Relaxed structures from a DFT study of interstitial C in Sb2S3 (Pnma)

They can include metastable forms and reference structures, such as a clean host or a free molecule. Learned potentials proposed many of the starting structures, and made any amorphous part.

A periodic cell (CS36Sb24), relaxed in r2SCAN+rVV10 with forces of up to 0.40 eV/Å left:
61
Lattice="0 0 -11.2231 0 -11.4668 0 -11.522 0 0" pbc="T T T"
Sb -9.56 -6.856 -10.489
Sb -5.738 -6.88 -10.485
Sb -1.874 -6.854 -10.477
S -6.189 -1.331 -10.319
S -9.777 -1.329 -10.218
S -1.903 -1.357 -10.03
S -9.602 -9.111 -9.472
S -5.75 -9.14 -9.482
S -1.895 -9.123 -9.498
Sb -4.603 -3.134 -9.327
Sb -7.93 -2.541 -9.099
C -3.254 -1.57 -8.999
Sb 0.001 -2.585 -8.926
S -11.507 -6.189 -8.718
S -7.65 -6.214 -8.721
S -3.789 -6.245 -8.715
S -3.61 -0.546 -7.676
S -11.477 -0.563 -7.321
S -7.773 -0.583 -7.349
Sb -3.792 -8.265 -7.17
Sb -11.477 -8.217 -7.2
Sb -7.646 -8.242 -7.211
S -5.75 -3.499 -6.561
S -1.91 -3.468 -6.537
S -9.601 -3.47 -6.433
S -5.717 -7.152 -5.935
S -9.553 -7.131 -5.929
S -1.887 -7.141 -5.906
Sb -5.843 -1.245 -5.664
Sb -1.986 -1.157 -5.693
Sb -9.646 -1.131 -5.613
Sb -7.677 -4.581 -4.826
Sb -11.514 -4.535 -4.843
Sb -3.808 -4.546 -4.819
S -7.681 -10.001 -4.578
S -3.851 -10.029 -4.601
S -0.004 -9.993 -4.573
S -7.557 -2.253 -3.875
S -3.847 -2.286 -3.808
S -11.512 -2.309 -3.741
Sb -9.602 -8.896 -3.3
Sb -5.761 -8.905 -3.329
Sb -1.93 -8.916 -3.332
S -9.542 -5.184 -3.059
S -5.735 -5.215 -3.038
S -1.933 -5.148 -3.004
S -9.592 -10.91 -1.786
S -5.759 -10.911 -1.775
S -1.918 -10.916 -1.773
Sb -5.821 -3.12 -1.698
Sb -1.822 -3.02 -1.724
Sb -9.596 -3.143 -1.595
S -11.5 -7.957 -1.045
S -3.83 -8.004 -1.012
S -7.659 -7.942 -1.035
S -7.686 -4.264 -0.287
S -11.502 -4.168 -0.311
S -3.809 -4.117 -0.308
Sb -3.836 -10.255 -0.015
Sb -7.676 -10.233 -0.047
Sb -0.001 -10.211 -0.026

A periodic cell (CS36Sb24, atomic moments summing to 1.3 μB), relaxed in r2SCAN+rVV10:
61
Lattice="0 0 -11.2231 0 -11.4668 0 -11.522 0 0" pbc="T T T"
Sb -7.704 -10.268 -11.199
Sb -0.024 -10.269 -11.215
Sb -3.861 -10.208 -11.059
Sb -5.667 -6.996 -10.375
Sb -2.07 -6.997 -10.382
Sb -9.624 -6.874 -10.359
S -9.612 -1.455 -10.153
S -5.776 -1.471 -10.161
S -1.931 -1.467 -10.161
S -9.605 -9.171 -9.447
S -5.797 -9.211 -9.286
S -1.907 -9.206 -9.283
Sb -7.69 -2.572 -8.894
Sb -3.849 -2.564 -8.897
Sb -0.005 -2.567 -8.904
S -3.856 -6.256 -8.568
S -11.488 -6.225 -8.623
S -7.707 -6.234 -8.628
S -7.675 -0.545 -7.385
S -3.843 -0.545 -7.381
S -0.004 -0.545 -7.379
Sb -11.484 -8.258 -7.148
Sb -7.695 -8.26 -7.148
Sb -3.84 -8.324 -7.09
S -5.747 -3.454 -6.608
S -1.912 -3.452 -6.607
S -9.592 -3.444 -6.614
S -9.586 -7.184 -5.802
S -5.77 -7.208 -5.836
S -1.889 -7.21 -5.842
Sb -9.601 -1.166 -5.622
Sb -5.774 -1.189 -5.631
Sb -1.923 -1.183 -5.635
Sb -11.479 -4.537 -4.853
Sb -7.694 -4.54 -4.851
Sb -3.825 -4.539 -4.852
S -3.863 -10.048 -4.558
S -7.779 -10.156 -4.54
S -11.487 -10.143 -4.542
S -11.507 -2.27 -3.871
S -7.68 -2.267 -3.874
S -3.833 -2.282 -3.866
Sb -9.625 -8.975 -3.322
Sb -5.821 -8.965 -3.311
Sb -1.91 -8.949 -3.331
S -9.583 -5.188 -3.092
S -5.786 -5.167 -3.118
S -1.865 -5.168 -3.112
S -3.867 -7.527 -1.929
S -9.618 -10.949 -1.692
S -5.668 -10.873 -1.657
S -2.031 -10.856 -1.663
Sb -9.569 -3.181 -1.552
Sb -1.885 -3.19 -1.553
Sb -5.739 -3.192 -1.547
S -7.609 -8.015 -0.957
S -0.087 -8.002 -0.941
C -3.849 -8.052 -0.351
S -11.484 -4.299 -0.301
S -7.648 -4.304 -0.298
S -3.808 -4.323 -0.299

A periodic cell (CS72Sb48, charge +2), relaxed in r2SCAN+rVV10:
121
Lattice="0 11.4668 -11.2231 0 -11.4668 -11.2231 -11.522 0 -11.2231" pbc="T T T"
S -11.516 -0.534 -29.83
Sb -9.604 -1.178 -28.092
S -7.725 1.516 -27.081
S -7.681 -2.303 -26.31
Sb -9.646 2.599 -25.782
S -9.611 -5.234 -25.568
S -9.626 6.235 -25.573
S -5.866 0.498 -24.505
S -9.625 0.539 -24.291
Sb -9.606 -3.208 -24.048
Sb -5.777 -3.228 -24.029
S -7.689 3.459 -23.539
Sb -3.866 0.046 -23.07
S -7.7 -4.304 -22.763
S -7.694 7.182 -22.786
Sb -7.718 1.157 -22.641
C -3.863 2.112 -22.118
Sb -9.658 -6.938 -21.775
Sb -9.6 4.531 -21.767
Sb -5.772 4.691 -21.805
S -5.808 -1.463 -21.363
S -1.903 -1.46 -21.365
S -9.619 -1.436 -21.43
S -9.618 10.032 -21.433
S -5.393 2.259 -21.083
S -2.335 2.26 -21.086
S -9.681 -9.209 -20.784
S -9.571 2.259 -20.78
Sb -7.692 8.938 -20.171
Sb -7.745 -2.552 -20.119
Sb -3.855 -2.564 -20.107
Sb -11.489 8.914 -20.125
S -7.747 -6.268 -19.983
S -3.864 -6.265 -19.965
S -7.596 5.094 -20.022
S -11.504 5.202 -19.983
S -3.864 5.261 -20.005
S -7.718 -0.527 -18.611
S -3.853 -0.526 -18.616
S -7.703 10.949 -18.629
Sb -7.754 -8.318 -18.529
Sb -11.492 3.151 -18.533
Sb -7.621 3.139 -18.364
Sb -0.099 3.137 -18.367
Sb -3.863 3.259 -18.39
S -5.784 -3.444 -17.866
S -1.929 -3.45 -17.862
S -5.776 8.037 -17.86
S -9.635 -3.44 -17.845
S -9.604 8.018 -17.838
S -9.713 -7.199 -17.252
S -9.532 4.269 -17.254
S -5.817 -7.223 -17.228
S -1.913 -7.224 -17.23
S -1.965 4.348 -17.15
S -5.757 4.351 -17.15
Sb -9.626 -1.171 -16.872
Sb -5.778 -1.18 -16.873
Sb -1.932 -1.185 -16.87
Sb -5.777 10.297 -16.871
Sb -7.712 -4.565 -16.1
Sb -3.854 -4.565 -16.111
Sb -0.003 -4.569 -16.092
Sb -7.687 6.912 -16.09
Sb -3.861 6.928 -16.095
S -3.864 -9.993 -15.914
S -7.682 1.481 -15.816
S -3.862 1.481 -15.82
S -0.04 1.473 -15.814
S -7.7 -2.308 -15.11
S -3.858 -2.307 -15.121
S -0.013 -2.312 -15.104
S -3.857 9.191 -15.111
Sb -5.781 -8.798 -14.746
Sb -1.949 -8.796 -14.747
Sb -9.608 2.606 -14.561
Sb -5.762 2.557 -14.514
Sb -1.962 2.556 -14.515
S -5.781 -5.223 -14.359
S -1.941 -5.225 -14.354
S -5.765 6.24 -14.335
S -1.949 6.243 -14.338
S -1.865 -10.968 -13.286
S -9.624 0.539 -13.075
S -5.787 0.521 -13.027
S -1.945 0.52 -13.026
Sb -5.79 -3.191 -12.854
Sb -9.631 -3.207 -12.829
Sb -1.932 -3.192 -12.846
Sb -1.938 8.24 -12.805
S -0.036 -8.007 -12.322
S -7.718 3.439 -12.253
S -0.009 3.44 -12.251
S -3.864 -8.105 -12.193
S -3.863 3.441 -12.241
S -3.861 -4.276 -11.575
S -0.022 -4.286 -11.562
S -3.856 7.154 -11.525
S -0.011 7.162 -11.545
Sb -0.016 -10.31 -11.43
Sb -3.872 1.153 -11.3
Sb -7.709 1.178 -11.24
Sb -0.031 1.179 -11.242
Sb -1.975 -6.766 -10.575
Sb -5.803 4.574 -10.488
Sb -1.937 4.574 -10.493
S -5.782 -1.432 -10.205
S -1.938 -1.434 -10.205
S -5.811 2.29 -9.508
S -1.921 2.292 -9.506
Sb -3.858 -2.525 -8.925
Sb -0.022 -2.525 -8.945
S -0.132 -6.378 -8.802
S -3.859 -0.513 -7.403
S -0.013 -0.515 -7.406
Sb -3.864 3.147 -7.272
S -1.942 -3.429 -6.64
Sb -1.936 -1.171 -5.648
Sb -0.029 -4.555 -4.868
S -0.003 1.518 -4.636
S -0.032 -2.301 -3.869

A periodic cell (CS72Sb48, charge +4), relaxed in r2SCAN+rVV10:
121
Lattice="0 11.4668 -11.2231 0 -11.4668 -11.2231 -11.522 0 -11.2231" pbc="T T T"
S -11.391 -0.523 -29.745
Sb -9.394 -1.133 -28.09
Sb -11.492 -4.63 -27.243
S -11.52 1.474 -27.03
S -7.704 1.471 -27.046
S -11.471 -2.28 -26.329
S -7.676 -2.328 -26.308
Sb -9.604 2.562 -25.696
S -9.622 -5.212 -25.51
S -5.798 0.526 -24.365
S -9.633 0.521 -24.247
Sb -9.563 -3.189 -23.961
Sb -5.757 -3.15 -23.947
S -7.683 3.436 -23.493
Sb -3.962 1.108 -22.78
S -11.486 7.258 -22.756
S -7.689 -4.312 -22.735
S -7.613 7.174 -22.718
Sb -11.481 -10.441 -22.58
Sb -7.742 1.216 -22.426
Sb -9.713 -6.998 -21.724
Sb -5.765 4.524 -21.71
Sb -9.614 4.581 -21.738
S -9.631 -1.463 -21.403
S -5.825 -1.52 -21.347
S -2.045 -1.232 -21.251
S -9.479 9.908 -21.301
S -9.632 -9.275 -20.76
S -9.592 2.299 -20.751
S -5.793 2.264 -20.744
S -1.936 1.618 -20.38
C -2.49 0.031 -20.159
Sb -7.502 8.857 -20.152
Sb -3.968 -2.735 -20.14
Sb -7.749 -2.598 -20.099
S -7.738 -6.282 -19.993
S -3.885 -6.229 -19.982
S -3.735 5.05 -20.036
S -11.513 5.237 -19.979
S -7.682 5.217 -19.975
Sb -11.24 8.808 -19.755
S -3.627 -0.356 -18.945
S -7.76 -0.533 -18.599
S -7.548 10.925 -18.617
Sb -7.71 -8.281 -18.468
Sb -7.674 3.211 -18.463
Sb -3.847 3.089 -18.291
Sb -0.014 3.074 -18.262
S -5.673 -3.339 -17.957
S -9.55 8.056 -17.948
S -9.633 -3.439 -17.797
S -1.886 -3.414 -17.836
S -5.696 7.978 -17.765
S -5.795 -7.183 -17.184
S -9.644 -7.136 -17.219
S -1.923 -7.146 -17.184
S -9.608 4.288 -17.155
S -5.751 4.333 -17.204
S -1.927 4.273 -17.135
Sb -9.709 -1.114 -16.935
Sb -5.673 10.278 -16.849
Sb -1.712 -1.254 -16.657
Sb -5.969 -1.215 -16.743
Sb -11.451 -4.559 -16.091
Sb -3.791 -4.544 -16.076
Sb -3.768 6.876 -16.097
Sb -7.675 -4.601 -15.998
S -3.847 -9.999 -15.889
Sb -7.537 6.827 -15.937
S -7.696 1.446 -15.805
S -3.852 1.483 -15.818
S -3.806 -2.28 -15.081
S -7.607 -2.226 -15.138
S -11.514 -2.314 -15.042
S -3.797 9.12 -15.038
Sb -5.777 -8.869 -14.679
Sb -1.924 -8.928 -14.626
Sb -9.617 2.536 -14.611
Sb -5.775 2.552 -14.487
Sb -1.946 2.573 -14.521
S -5.734 -5.202 -14.325
S -1.891 -5.187 -14.333
S -9.48 -5.121 -14.299
S -1.882 6.201 -14.291
S -5.729 6.239 -14.241
S -1.945 -10.994 -13.138
S -9.624 0.496 -13.054
S -5.747 0.51 -13.035
S -1.926 0.522 -13.044
Sb -1.853 8.278 -12.985
Sb -5.728 -3.179 -12.788
Sb -1.906 -3.12 -12.789
Sb -9.56 -3.099 -12.609
S -3.788 -8.002 -12.254
S -7.709 3.404 -12.267
S -3.851 3.449 -12.291
S -0.014 3.454 -12.271
S -0.155 -8.105 -12.134
S -3.784 -4.293 -11.562
S -0.021 -4.292 -11.529
S -3.809 7.29 -11.485
Sb -3.852 1.19 -11.286
Sb -0.028 1.184 -11.292
Sb -7.677 1.165 -11.229
Sb -1.983 -6.571 -10.689
Sb -5.837 4.558 -10.513
Sb -1.951 4.588 -10.498
S -5.649 -1.439 -10.197
S -1.903 -1.444 -10.189
S -5.792 2.287 -9.524
S -1.94 2.328 -9.518
Sb -3.783 -2.56 -8.903
Sb -0.007 -2.585 -8.945
S -0.168 -6.465 -8.825
S -3.798 -0.555 -7.366
S -0.05 -0.547 -7.408
Sb -3.84 3.217 -7.24
Sb -0.001 3.223 -7.216
S -1.898 -3.485 -6.55
Sb -1.916 -1.201 -5.567
S -0.005 1.436 -4.651

A periodic cell (CS72Sb48), relaxed in r2SCAN+rVV10:
121
Lattice="0 11.4668 -11.2231 0 -11.4668 -11.2231 -11.522 0 -11.2231" pbc="T T T"
Sb -11.507 3.235 -29.631
Sb -9.588 -1.154 -28.08
Sb -11.517 -4.527 -27.304
S -7.783 1.319 -27.04
S -11.513 -2.258 -26.324
S -7.685 -2.276 -26.321
Sb -9.604 2.512 -25.793
S -9.615 -5.19 -25.541
S -9.608 6.261 -25.53
S -9.598 0.518 -24.177
S -5.691 0.639 -24.137
Sb -9.615 -3.178 -24.002
Sb -5.78 -3.172 -24.004
S -7.648 3.473 -23.4
S -7.696 -4.28 -22.739
S -7.68 7.167 -22.746
Sb -7.705 1.189 -22.466
Sb -3.882 1.213 -22.267
Sb -9.625 4.548 -21.707
Sb -9.735 -6.851 -21.593
Sb -5.797 4.528 -21.491
S -1.912 -1.451 -21.377
S -9.617 -1.436 -21.375
S -5.799 -1.439 -21.371
S -9.606 10.022 -21.385
S -9.656 -9.16 -20.7
S -9.605 2.304 -20.676
S -5.79 2.252 -20.556
S -1.913 2.326 -20.55
Sb -7.699 -2.542 -20.115
Sb -3.85 -2.52 -20.118
Sb -7.69 8.919 -20.121
S -7.715 -6.254 -19.915
S -3.866 -6.226 -19.931
S -7.695 5.204 -19.87
S -11.471 -6.192 -19.828
S -3.911 5.228 -19.788
S -7.701 -0.517 -18.585
S -3.855 -0.495 -18.596
S -0.006 -0.509 -18.609
S -7.668 10.949 -18.621
Sb -7.698 -8.278 -18.381
Sb -3.841 3.149 -18.269
Sb -7.704 3.173 -18.306
S -9.632 -3.43 -17.817
S -5.768 -3.414 -17.827
S -1.933 -3.416 -17.842
S -9.583 8.038 -17.85
S -5.759 8.021 -17.837
S -9.554 -7.2 -17.051
S -5.773 -7.176 -17.149
S -1.94 -7.199 -17.119
S -9.628 4.312 -17.12
S -5.789 4.285 -17.07
S -1.908 4.299 -17.101
Sb -1.915 -1.149 -16.854
Sb -5.771 10.287 -16.862
Sb -9.619 -1.162 -16.834
Sb -5.772 -1.151 -16.838
Sb -7.709 -4.538 -16.066
Sb -3.845 -4.52 -16.087
Sb -7.699 6.92 -16.071
Sb -3.851 6.912 -16.041
S -3.888 -10.044 -15.84
S -11.497 1.382 -15.776
S -0.02 1.417 -15.744
S -7.711 1.474 -15.716
S -3.842 1.473 -15.739
S -7.694 -2.271 -15.074
S -3.846 -2.269 -15.083
S -3.852 9.182 -15.072
Sb -1.941 -9.023 -14.585
Sb -5.804 -8.938 -14.591
Sb -1.919 2.553 -14.48
S -1.879 -5.16 -14.355
Sb -9.645 2.556 -14.449
Sb -5.792 2.57 -14.437
S -5.79 -5.184 -14.341
S -5.781 6.272 -14.296
S -1.934 6.265 -14.293
S -3.829 -7.588 -13.18
S -5.769 0.517 -12.965
S -1.923 0.535 -12.957
S -2.05 -10.884 -12.917
S -9.651 0.534 -12.949
Sb -9.609 -3.193 -12.78
Sb -5.771 -3.193 -12.783
Sb -1.921 -3.175 -12.789
Sb -1.936 8.293 -12.78
S -0.117 -8.007 -12.225
S -7.704 3.431 -12.238
S -3.85 3.446 -12.207
S 0.001 3.456 -12.186
C -3.765 -8.117 -11.625
S -3.832 -4.303 -11.533
S -0.003 -4.281 -11.524
S -3.859 7.201 -11.516
S -0.008 7.181 -11.522
Sb -0.054 -10.243 -11.207
Sb -7.715 1.184 -11.221
Sb -3.861 1.181 -11.217
Sb 0.001 1.184 -11.207
Sb -5.825 4.568 -10.454
Sb -1.949 4.578 -10.453
Sb -2.213 -6.925 -10.422
S -5.758 -1.456 -10.174
S -1.923 -1.444 -10.169
S -5.788 2.305 -9.467
S -1.934 2.316 -9.451
Sb -3.844 -2.546 -8.906
Sb -0.009 -2.542 -8.895
Sb -0.001 8.921 -8.891
S -0.016 5.231 -8.7
S -3.839 -0.528 -7.391
S -0.016 -0.519 -7.374
Sb -3.855 3.204 -7.22
Sb -0.009 3.213 -7.197
S -1.931 -3.452 -6.599
Sb -1.93 -1.185 -5.632
Sb -0.012 -4.549 -4.831
S -0.012 -2.285 -3.846

A periodic cell (CS72Sb48, charge -2), relaxed in r2SCAN+rVV10:
121
Lattice="0 11.4668 -11.2231 0 -11.4668 -11.2231 -11.522 0 -11.2231" pbc="T T T"
Sb -11.498 3.218 -29.622
Sb -9.556 -1.171 -28.061
Sb -11.494 -4.564 -27.29
S -7.847 1.249 -27.107
S -11.509 -2.292 -26.301
S -7.675 -2.306 -26.323
Sb -9.57 2.448 -25.805
S -9.595 -5.217 -25.539
S -9.605 6.253 -25.541
S -9.56 0.485 -24.152
S -5.643 0.616 -24.096
Sb -9.602 -3.206 -24.003
Sb -5.761 -3.204 -23.994
S -11.516 3.404 -23.418
S -7.589 3.426 -23.393
S -11.51 -4.32 -22.758
S -7.694 7.141 -22.753
S -7.677 -4.319 -22.746
C -3.838 3.354 -22.74
S -11.517 7.149 -22.748
Sb -11.504 1.158 -22.435
Sb -7.668 1.175 -22.419
Sb -3.831 1.231 -22.231
Sb -5.546 4.432 -21.716
Sb -9.677 -6.887 -21.561
Sb -9.524 4.584 -21.532
S -9.602 -1.497 -21.365
S -5.775 -1.495 -21.373
S -1.9 -1.494 -21.372
S -9.596 9.979 -21.365
S -9.616 -9.198 -20.676
S -9.585 2.273 -20.653
S -5.829 2.29 -20.466
S -1.846 2.287 -20.477
Sb -11.519 -2.607 -20.112
Sb -7.679 -2.59 -20.1
Sb -3.837 -2.561 -20.102
Sb -11.514 8.885 -20.097
Sb -7.685 8.864 -20.107
S -7.68 -6.296 -19.895
S -3.842 -6.268 -19.937
S -11.428 -6.217 -19.813
S -3.835 5.21 -19.82
S -7.767 5.256 -19.798
S -7.673 -0.543 -18.61
S -3.839 -0.528 -18.599
S -0.003 -0.544 -18.601
S -7.662 10.904 -18.617
Sb -7.69 3.215 -18.402
Sb -7.673 -8.32 -18.316
Sb -3.833 3.182 -18.334
S -9.628 -3.464 -17.85
S -5.753 -3.448 -17.83
S -1.923 -3.446 -17.827
S -9.576 7.999 -17.842
S -5.752 7.997 -17.823
S -5.746 -7.177 -17.133
S -1.949 -7.181 -17.131
S -5.781 4.262 -17.069
S -1.883 4.269 -17.073
S -9.513 -7.208 -17.021
S -9.684 4.257 -17.019
Sb -5.758 10.271 -16.853
Sb -9.64 -1.168 -16.848
Sb -5.782 -1.178 -16.846
Sb -1.909 -1.174 -16.847
Sb -11.517 -4.575 -16.084
Sb -7.709 -4.557 -16.075
Sb -3.843 -4.555 -16.073
Sb -7.688 6.89 -16.089
Sb -3.842 6.875 -16.042
S -11.352 1.259 -15.892
S -3.848 -10.022 -15.803
S -7.648 1.376 -15.728
S -3.836 1.414 -15.723
S -0.02 1.376 -15.725
S -7.69 -2.287 -15.088
S -3.843 -2.305 -15.07
S -3.838 9.155 -15.08
Sb -9.627 2.461 -14.6
Sb -5.763 -8.931 -14.504
Sb -1.942 -8.927 -14.506
Sb -5.767 2.504 -14.454
Sb -1.908 2.506 -14.446
S -5.813 -5.198 -14.347
S -1.875 -5.199 -14.345
S -5.765 6.248 -14.301
S -1.912 6.249 -14.3
S -3.849 -7.643 -13.208
S -2.045 -10.853 -12.877
S -9.643 0.485 -12.945
S -5.757 0.47 -12.949
S -1.917 0.474 -12.942
Sb -9.597 -3.205 -12.777
Sb -5.778 -3.213 -12.786
Sb -1.912 -3.213 -12.789
Sb -1.916 8.265 -12.771
S -0.086 -8.038 -12.175
S -7.679 3.408 -12.205
S -3.836 3.394 -12.196
S -3.845 -4.345 -11.54
S -3.837 7.161 -11.526
Sb -0.005 -10.295 -11.209
Sb -3.847 1.138 -11.194
Sb -7.704 1.16 -11.223
Sb -2.123 -7.036 -10.5
Sb -5.803 4.512 -10.452
Sb -1.878 4.511 -10.451
S -5.758 -1.503 -10.16
S -1.926 -1.506 -10.162
S -5.763 2.255 -9.455
S -1.921 2.258 -9.448
Sb -3.842 -2.594 -8.898
S 0 5.174 -8.66
S -3.842 -0.561 -7.392
S -0.015 -0.567 -7.398
Sb -3.844 3.189 -7.201
Sb -0.004 3.14 -7.079
S -1.931 -3.47 -6.603
Sb -1.923 -1.198 -5.631
S -0.002 -2.302 -3.878

A periodic cell (CS72Sb48, charge -1, atomic moments summing to 0.6 μB), relaxed in r2SCAN+rVV10:
121
Lattice="0 11.4668 -11.2231 0 -11.4668 -11.2231 -11.522 0 -11.2231" pbc="T T T"
S -11.519 -0.526 -29.818
Sb -11.501 3.228 -29.613
Sb -9.572 -1.161 -28.062
Sb -11.502 -4.545 -27.288
S -7.793 1.306 -27.049
S -11.509 -2.273 -26.305
S -7.676 -2.288 -26.311
Sb -9.579 2.493 -25.774
S -9.6 -5.202 -25.533
S -9.598 6.263 -25.528
S -9.569 0.512 -24.156
S -5.653 0.617 -24.114
Sb -9.606 -3.191 -23.997
Sb -5.764 -3.188 -23.994
S -11.513 3.433 -23.409
S -7.585 3.446 -23.4
C -3.84 3.357 -22.77
S -11.517 -4.302 -22.746
S -7.684 -4.297 -22.738
S -11.516 7.17 -22.739
S -7.68 7.161 -22.741
Sb -11.507 1.181 -22.421
Sb -7.67 1.182 -22.437
Sb -3.844 1.221 -22.232
Sb -9.679 -6.879 -21.59
Sb -5.582 4.458 -21.643
Sb -9.527 4.588 -21.58
S -9.605 -1.464 -21.363
S -5.779 -1.469 -21.365
S -1.898 -1.471 -21.365
S -9.594 10.004 -21.363
S -9.628 -9.178 -20.679
S -9.577 2.294 -20.661
S -5.799 2.271 -20.5
S -1.875 2.28 -20.512
Sb -7.684 -2.565 -20.102
Sb -3.838 -2.543 -20.102
Sb -11.512 8.904 -20.099
Sb -7.678 8.898 -20.105
S -7.695 -6.27 -19.899
S -3.843 -6.243 -19.928
S -11.506 5.207 -19.892
S -11.464 -6.221 -19.841
S -7.716 5.236 -19.834
S -3.842 5.221 -19.803
S -7.682 -0.527 -18.594
S -3.839 -0.509 -18.595
S -7.661 10.931 -18.605
Sb -7.693 3.216 -18.377
Sb -7.68 -8.291 -18.347
Sb -11.519 3.185 -18.347
Sb -3.831 3.166 -18.296
S -9.627 -3.441 -17.827
S -5.755 -3.428 -17.824
S -1.923 -3.427 -17.824
S -9.574 8.024 -17.831
S -5.75 8.014 -17.819
S -5.755 -7.175 -17.131
S -1.932 -7.175 -17.126
S -5.774 4.279 -17.072
S -1.891 4.289 -17.076
S -9.543 -7.194 -17.042
S -9.646 4.275 -17.046
Sb -9.622 -1.162 -16.837
Sb -5.771 -1.16 -16.841
Sb -1.911 -1.157 -16.844
Sb -5.757 10.284 -16.848
Sb -11.519 -4.56 -16.057
Sb -7.7 -4.543 -16.064
Sb -3.84 -4.535 -16.072
Sb -7.685 6.908 -16.071
Sb -3.841 6.898 -16.034
S -3.845 -10.024 -15.818
S -11.422 1.314 -15.813
S -7.668 1.416 -15.714
S -0.008 1.407 -15.721
S -3.833 1.45 -15.724
S -7.687 -2.273 -15.081
S -3.84 -2.282 -15.072
S -3.839 9.172 -15.067
Sb -1.92 -8.957 -14.539
Sb -5.763 -8.948 -14.535
Sb -9.625 2.498 -14.531
Sb -5.771 2.537 -14.443
Sb -1.904 2.535 -14.448
S -5.801 -5.18 -14.34
S -1.878 -5.179 -14.34
S -5.766 6.26 -14.291
S -1.917 6.262 -14.288
S -3.846 -7.615 -13.178
S -2.036 -10.857 -12.893
S -9.633 0.509 -12.936
S -5.751 0.503 -12.944
S -1.919 0.506 -12.941
Sb -9.594 -3.192 -12.77
Sb -5.768 -3.195 -12.776
Sb -1.913 -3.194 -12.779
Sb -1.917 8.286 -12.767
S -0.097 -8.023 -12.192
S -7.681 3.426 -12.205
S -3.832 3.428 -12.187
S -3.838 -4.323 -11.527
S -3.839 7.184 -11.515
Sb -0.02 -10.277 -11.211
Sb -7.7 1.181 -11.206
Sb -3.842 1.164 -11.197
Sb -1.886 4.546 -10.451
Sb -2.128 -7.003 -10.441
Sb -5.793 4.545 -10.443
S -5.753 -1.472 -10.156
S -1.925 -1.472 -10.156
S -5.764 2.288 -9.444
S -1.912 2.293 -9.439
Sb -3.839 -2.566 -8.89
Sb 0 -2.569 -8.885
S -3.836 -0.54 -7.381
S -0.012 -0.538 -7.38
Sb -3.839 3.204 -7.204
S -1.927 -3.454 -6.592
Sb -1.919 -1.185 -5.62
S 0.001 -2.289 -3.856

A periodic cell (CS72Sb48, charge +1, atomic moments summing to 0.5 μB), relaxed in r2SCAN+rVV10:
121
Lattice="0 11.4668 -11.2231 0 -11.4668 -11.2231 -11.522 0 -11.2231" pbc="T T T"
Sb -11.52 3.192 -29.654
Sb -9.671 -1.133 -28.142
Sb -11.493 -4.556 -27.268
S -7.681 1.408 -27.029
S -7.649 -2.222 -26.396
Sb -9.599 2.511 -25.743
S -9.681 6.208 -25.551
S -9.548 -5.149 -25.518
S -9.594 0.507 -24.211
S -5.769 0.506 -24.223
Sb -5.758 -3.209 -24.003
Sb -9.554 -3.157 -23.936
S -11.519 3.44 -23.467
S -7.677 3.444 -23.443
S -7.785 7.188 -22.793
S -7.651 -4.3 -22.701
S -11.474 -4.193 -22.745
Sb -7.684 1.177 -22.467
Sb -3.845 1.182 -22.49
Sb -9.602 -6.9 -21.698
Sb -9.595 4.565 -21.692
Sb -5.771 4.553 -21.702
S -5.753 -1.438 -21.363
S -2.009 -1.432 -21.384
S -9.804 10.06 -21.434
S -9.544 -1.454 -21.339
S -9.618 -9.169 -20.719
S -9.61 2.298 -20.703
S -5.763 2.3 -20.702
S -1.916 2.293 -20.726
Sb -7.937 8.922 -20.241
Sb -11.396 -2.618 -20.07
Sb -7.633 -2.567 -20.094
Sb -3.879 -2.567 -20.103
S -7.683 -6.264 -19.939
S -3.844 -6.265 -19.943
S -7.686 5.218 -19.94
S -3.812 5.164 -19.933
S -11.443 -0.567 -18.561
S -7.669 -0.539 -18.563
S -3.872 -0.546 -18.56
S -0.094 -0.534 -18.605
S -7.815 10.909 -18.621
Sb -7.685 -8.291 -18.431
Sb -7.692 3.195 -18.421
Sb -3.84 3.154 -18.393
S -9.565 -3.464 -17.78
S -5.766 -3.471 -17.764
S -1.95 -3.461 -17.76
S -9.697 8.011 -17.78
S -5.808 7.99 -17.826
S -9.597 -7.196 -17.154
S -5.768 -7.196 -17.152
S -9.614 4.301 -17.151
S -5.762 4.282 -17.159
S -1.94 -7.177 -17.141
S -1.922 4.265 -17.139
Sb -9.633 -1.179 -16.822
Sb -5.778 -1.185 -16.841
Sb -1.954 -1.179 -16.815
Sb -5.9 10.206 -16.812
Sb -7.684 6.893 -16.084
Sb -3.882 6.896 -16.11
Sb -7.741 -4.639 -16.025
Sb -3.841 -4.591 -16.022
S -3.843 -10.07 -15.816
S -3.851 1.442 -15.784
S -0.003 1.433 -15.778
S -7.691 1.455 -15.795
S -3.888 9.17 -15.13
S -7.685 -2.382 -14.981
S -3.858 -2.332 -14.998
S -0.02 -2.305 -15.015
Sb -5.757 -8.962 -14.557
Sb -1.938 -8.948 -14.551
Sb -9.618 2.545 -14.529
Sb -5.777 2.545 -14.522
Sb -1.926 2.531 -14.516
S -5.775 -5.271 -14.266
S -1.972 6.246 -14.349
S -5.799 6.257 -14.328
S -1.934 -5.2 -14.228
S -1.941 -10.961 -13.013
Sb -5.927 -3.153 -12.972
S -9.615 0.516 -13.023
S -5.781 0.51 -13.015
S -1.927 0.507 -12.992
Sb -1.835 -3.074 -12.939
Sb -9.704 -3.233 -12.842
Sb -1.974 8.258 -12.828
S -0.005 -8.013 -12.255
S -7.696 3.454 -12.255
S -3.853 -8.018 -12.242
S -3.851 3.416 -12.233
S -3.808 -4.173 -11.566
S -3.87 7.153 -11.535
S -0.093 7.156 -11.531
Sb -0.025 -10.274 -11.271
Sb -7.706 1.186 -11.284
Sb -3.864 1.16 -11.257
Sb 0 1.19 -11.231
Sb -1.922 -6.907 -10.481
Sb -5.763 4.544 -10.464
Sb -1.912 4.55 -10.473
S -6.103 -1.402 -10.227
S -1.813 -1.413 -10.065
S -5.771 2.275 -9.49
S -1.927 2.28 -9.495
Sb -4.571 -3.199 -9.374
C -3.148 -1.621 -9.002
Sb -0.129 8.904 -8.935
S -0.004 -6.251 -8.718
S -0.014 5.214 -8.719
S -3.56 -0.547 -7.721
Sb -3.846 3.186 -7.196
Sb -0.014 3.204 -7.186
S -1.946 -3.499 -6.641
Sb -1.937 -1.227 -5.679
Sb -0.101 -4.586 -4.917
S -0.01 1.429 -4.578
S -0.057 -2.316 -3.906
